Calculated properties

formula  symmetry  system  functional  remark  magnetic moment [μB per atom]  experiment
MgCoGeO4  No. 74  biaxially strained by +1% in the (010) plane  PBEsol  -  0.00  -
NiZnVO4  Cmcm  -  r2SCAN  -  0.00  -
Ba2ZrMoO6  Fm-3m  -1.2% uniaxial strain along [111]  PBEsol  -  0.06  -
AgFeO2  Cmcm  +2% uniaxial strain along [100]  PBE  -  0.00  -
CrFeBr6  -  2D sheet  PBE  not the ground state  1.00  -
Cr3Te2O10  No. 2  -  r2SCAN  -  0.40  -
Ni3Fe  No. 59  -  PBE  -  1.16  Fe0.25Ni0.75 (Pm-3m): saturation moment per atom = 1.22 μB (single crystal, 300 K, atomically ordered, volume magnetization)
Hf5Co4Ni  No. 123  biaxially strained by +1% in the (001) plane  PBEsol  -  0.00  -
Ni2PClBr2  -  2D sheet, in-plane uniaxial ε = +1.5%, ⊥ shortest lattice translation  RPBE  -  0.18  -
Cu2CoSnSe4  No. 42  -3% uniaxial deformation along [001]  LDA  -  0.00  -
Mn2PBr  R-3m  -  PBE  -  0.00  -
VS2  -  2D sheet, in-plane uniaxial ε = -3%, ⊥ shortest lattice translation  PBEsol  -  0.27  -
TbSnAs  P-6m2  -  LDA  -  2.16  -
antiperovskite Mn3AlC  Pm-3m  on the lattice of Mn3ZnC  PBE  -  0.85  Mn3AlC (Pm-3m): net moment = 0.72 μB/atom (extrapolated to 0 K, from the saturation magnetisation, on an induction-melted alloy)
TaNbCo4  No. 164  -  PW91  -  0.27  -
Co2NiCu  R3m  -  PBEsol  -  0.90  -
Cu2ZnPbO4  No. 164  -  PBE  -  0.01  -
BaFe2P2O8  No. 2  uniaxial [010] strain of +2.4%, laterally clamped  r2SCAN  -  0.62  -
RuCo2Pt3Ni2  P4mm  -  r2SCAN  -  0.64  -
FeCo3PtNi3  P-4m2  +1.6% uniaxial strain along [001], other dimensions held  PBE  -  1.25  -
BaTi2HfO6  No. 155  under 6 GPa pressure  PBEsol  -  0.12  -
BaSr2Mn3O9  No. 164  -  LAK  not the ground state  0.61  -
Co6CrO8  P-1  -  r2SCAN  -  1.34  -
Ti3Co3Ge2Si  No. 189  biaxially strained by -4.5% in the (0001) plane  LAK  -  0.00  -
CoPdNi2  No. 139  -  LDA  -  0.85  -
RuFe  No. 65  under 16 GPa pressure  PBE  -  1.49  -
VHfZrNbO8  I-4  at 3 GPa  PBEsol  -  0.17  -
CoNi2RuSi4  No. 6  under 6 GPa pressure  LDA  -  0.00  -
ScMn6Sn3Si3  No. 187  biaxially strained by -1.2% in the (0001) plane  PBEsol  -  0.89  -
SbNiO3  No. 161  -  PBEsol  not the ground state  0.32  -
VFeZn12  No. 65  -  PBE  -  0.29  -
Ag4VF7  No. 8  -  r2SCAN  -  0.16  -